Calculated properties

PBE predicts that an Au substitutional on Mg in MgZnO2 [P-4m2] (under +2% of biaxial strain in the (001) plane, 1 in 8) has a theoretical largest eigenvalue gap in the neighborhood of the Fermi level of 0.909 eV and a theoretical HOMO-LUMO gap of 0.166 eV. Experiment gives Mg0.5Zn0.5O (alloy) a band gap of 4.5 eV (film, metastable solid solution). HSE06@PBE gives Ga4Se3S [P3m1] a theoretical largest eigenvalue gap in the neighborhood of the Fermi level of 1.642 eV and a theoretical HOMO-LUMO gap of 1.642 eV. HSE06 gives hexagonal Ge2Bi2Te5 [P-3m1] a theoretical largest eigenvalue gap in the neighborhood of the Fermi level of 1.025 eV and a theoretical HOMO-LUMO gap of 1.025 eV. PBE0 predicts that a neutral Se-on-Au antisite in SrAu2Se4 [I41/a] (28-atom cell) has a theoretical largest eigenvalue gap in the neighborhood of the Fermi level of 0.811 eV and a theoretical HOMO-LUMO gap of 0.000 eV. PBE gives hexagonal trisodium antimonide [P63/mmc] a theoretical largest eigenvalue gap in the neighborhood of the Fermi level of 0.401 eV and a theoretical HOMO-LUMO gap of 0.401 eV. Experiment gives it a band gap of 1.1 eV (α). HSEsol predicts that a neutral Se vacancy (next to 4 Mg) in MgZnSSe [P3m1] (48-atom cell) has a theoretical largest eigenvalue gap in the neighborhood of the Fermi level of 1.871 eV and a theoretical HOMO-LUMO gap of 1.871 eV. PBEsol gives a Bi substitutional on Si (site 1 of 2) in Ge3Si3N8 [C2] (1 in 6) (remark: doubtful: the moment doesn't fit the electron count, so bands are partly filled on this k-mesh) a theoretical largest eigenvalue gap in the neighborhood of the Fermi level of 0.909 eV and a theoretical HOMO-LUMO gap of 0.000 eV. PBE predicts that a neutral vacant O site (next to 1 Al and 1 Cu) in Cu3In2AlO6 [C2/m] (36-atom cell) has a theoretical largest eigenvalue gap in the neighborhood of the Fermi level of 1.224 eV and a theoretical HOMO-LUMO gap of 1.224 eV. vdW-DF-cx gives As2S3 (arsenious sulfide) [C2/m] a theoretical largest eigenvalue gap in the neighborhood of the Fermi level of 0.782 eV and a theoretical HOMO-LUMO gap of 0.782 eV. In the lab, As2S3 (monoclinic alpha (orpiment), P21/c) shows a band gap of 2.7 eV (optical absorption). HSE06 predicts that P substituting for S (site 3 of 4) in HfZrS4 [P-3m1] (1 in 24) (remark: doubtful) has a theoretical largest eigenvalue gap in the neighborhood of the Fermi level of 0.789 eV, a total spin magnetic moment of the cell of 0.499 μB and a largest atomic spin magnetic moment of 0.093 μB. HSEsol gives a neutral vacant Al site (site 2 of 4) in InAlP2 [R3m] (48-atom cell) (remark: doubtful: the moment doesn't fit the electron count, so bands are partly filled on this k-mesh) a theoretical largest eigenvalue gap in the neighborhood of the Fermi level of 1.042 eV, a theoretical HOMO-LUMO gap of 0.000 eV, a total spin magnetic moment of the cell of 2.532 μB and a largest atomic spin magnetic moment of 0.340 μB. In experiments on In0.5Al0.5P (zincblende random alloy, F-43m), the smallest direct gap is 2.6 eV (film, low-temperature optical absorption). PBEsol+D3(BJ) predicts that a Lu substitutional on Ba in BaCaF4 [R-3m] (1 in 4) has a theoretical largest eigenvalue gap in the neighborhood of the Fermi level of 5.340 eV and a theoretical HOMO-LUMO gap of 0.000 eV. rSCAN gives a S substitutional on N in zinc-blende gallium mononitride [F-43m] (1 in 16) a theoretical largest eigenvalue gap in the neighborhood of the Fermi level of 2.013 eV and a theoretical HOMO-LUMO gap of 0.000 eV. As measured, undoped GaN (zincblende, F-43m) has a band gap of 3.23 eV (direct, modulated photoreflectance). PBE0@PBE predicts that Ta2O5 (ditantalum pentoxide) [C2/m] has a theoretical largest eigenvalue gap in the neighborhood of the Fermi level of 5.672 eV and a theoretical HOMO-LUMO gap of 5.672 eV. Measurements on Ta2O5 (Amm2) find a band gap of 4.0 eV (powder, diffuse reflectance). PBEsol+D3(BJ) predicts that a neutral vacant Hg site in HgZn3S4 [P-4m2] (under +1.2% of biaxial strain in the (001) plane (on the ordered crystal's own axes), 32-atom cell) has a theoretical largest eigenvalue gap in the neighborhood of the Fermi level of 1.599 eV and a theoretical HOMO-LUMO gap of 0.000 eV. PBE0 gives Ge2Sb4SeTe7 [P1] a theoretical largest eigenvalue gap in the neighborhood of the Fermi level of 1.091 eV and a theoretical HOMO-LUMO gap of 1.091 eV.